DFT results

r²SCAN run on In5AlAs6 [P3m1], -0.75% uniaxial strain along [1-100] finished: theoretical minimum direct band gap = 0.367 eV
HSE06+D3(BJ) run on TiF2Cl2 [P2/c], at 4.5 GPa finished: theoretical minimum direct band gap = 4.005 eV
TASK run on chalcopyrite CuGaSe2 [I-42d] finished: theoretical minimum direct band gap = 1.014 eV; vs measured: band gap 1.63 eV
HSE06 run on Ba2LaAuO6 [Fm-3m] finished: theoretical minimum direct band gap = 3.510 eV
HISS+SOC run on Zn3PbTe4 [P-43m] finished: theoretical minimum direct band gap = 1.682 eV, harmonic average of the effective mass of holes over crystal directions = 0.372 m_0
r²SCAN run on Sr2BN2I [R-3m] finished: theoretical minimum direct band gap = 3.309 eV
DSH run on TiGeSi2O8 [Immm], +1.6% biaxial strain in the (001) plane finished: theoretical minimum direct band gap = 4.926 eV
r2SCAN+rVV10 run on Pb3Zn2Te5 [I-4m2] finished: theoretical minimum direct band gap = 0.801 eV
rev-vdW-DF2 run on BeZnTe2 [Pmn21] finished: theoretical minimum direct band gap = 1.861 eV
HSE06 run on CdPt3O6 [Cmmm] finished: theoretical minimum direct band gap = 1.140 eV
r2SCANh run on AlGa3BP5 [R3m], -2.25% strain along [11-20], no Poisson relaxation finished: theoretical minimum direct band gap = 1.559 eV, E_strained − E_unstrained = 5.490 meV per atom, uniaxial tensile stress (negative in compression) = -4.300 GPa
B1WC run on hexagonal GeSb4Te7, -0.75% [11-20] uniaxial strain (remark: doubtful) finished: theoretical minimum direct band gap = 0.786 eV
M08-SO run on hexagonal ZnTe [P6_3mc], +3.38% shear, axes [1-100] and [11-20] finished: theoretical minimum direct band gap = 3.630 eV; vs measured: ZnTe (P63mc): band gap 2.3 eV (nanostructure, micro-photoluminescence of single nanowires at room temperature)
PBEsol run on HgMgO2 [R-3m] finished: theoretical minimum direct band gap = 2.379 eV
HSE06 run on Rb2LiInF6 [Fm-3m] finished: theoretical minimum direct band gap = 7.791 eV
r2SCANh run on Pb3O4 [Pbam], +1.5% [010] uniaxial strain finished: theoretical minimum direct band gap = 2.555 eV
optB88-vdW run on Mo2W2S7Se [P3m1] finished: theoretical minimum direct band gap = 1.252 eV
HISS run on Al2Ca2Se5 [P-3m1], (0001) in-plane biaxial strain of +1% finished: theoretical minimum direct band gap = 2.095 eV
HSE06 run on AgYOS [R-3m] finished: theoretical minimum direct band gap = 2.082 eV
r²SCAN run on 1T-SnSe2 finished: theoretical minimum direct band gap = 1.475 eV; vs measured: smallest direct gap 1.62 eV (CdI2 type (C6), direct transition, optical absorption)
DD-RSH-CAM run on Li4RbCsI6 [C2/m] finished: theoretical minimum direct band gap = 5.919 eV
RS-DDH run on SnCdPb3S5 [R3m] finished: theoretical minimum direct band gap = 0.644 eV
HSEsol run on GaBP2 [P-4m2], +0.8% [100] uniaxial strain finished: theoretical minimum direct band gap = 1.342 eV
SCAN0 run on Zn3PbSSe3 [Pmm2] finished: theoretical minimum direct band gap = 2.946 eV
HSE06 run on Ge5Si7 [P3m1] finished: theoretical minimum direct band gap = 1.575 eV
HSE06 run on CdAsP [I2_12_12_1] finished: theoretical minimum direct band gap = 1.757 eV
rVV10 run on PbNiScLi [F-43m] finished: theoretical minimum direct band gap = 0.815 eV
HISS run on SnGe [P3m1], -0.75% biaxial strain in the (11-20) plane finished: theoretical minimum direct band gap = 0.370 eV, E_strained − E_unstrained = 1.479 meV per atom, average of the two in-plane principal stresses (tension taken as positive) = -1.260 GPa
SG4 run on R-Nb2O5 [C2/m], -1% uniaxial strain along [001] finished: theoretical minimum direct band gap = 2.882 eV; vs measured: unstrained Nb2O5 (orthorhombic, Pbam): band gap 3.5 eV
HSE06+D3(BJ) run on ZrHfS4 [P2/m], (001) in-plane biaxial strain of -2.4% finished: theoretical minimum direct band gap = 1.671 eV
optB88-vdW run on Zn2Mg3Se5 [I-4m2], +2% [110] uniaxial strain finished: theoretical minimum direct band gap = 1.966 eV
HSE06 run on t-ZrO2, (100) in-plane biaxial strain of -1% finished: theoretical minimum direct band gap = 5.767 eV; vs measured: ZrO2 (tetragonal, P42/nmc): smallest direct gap 5.87 eV (film, nanostructure, 5 nm layers in Al2O3 nanolaminate, Al2O3 absorption subtracted, optical transmission and reflection)